According to PBE, baddeleyite-type titanium dioxide has a cell volume per atom of 10.0 A^3/atom. In the lab, it shows a volume of 8.68 Å³/atom (diffraction). According to PET-OMat-S (machine-learned potential), ordered Sn0.5Ge0.5 [R3m, #160] has a cell volume per atom of 30.3 A^3/atom.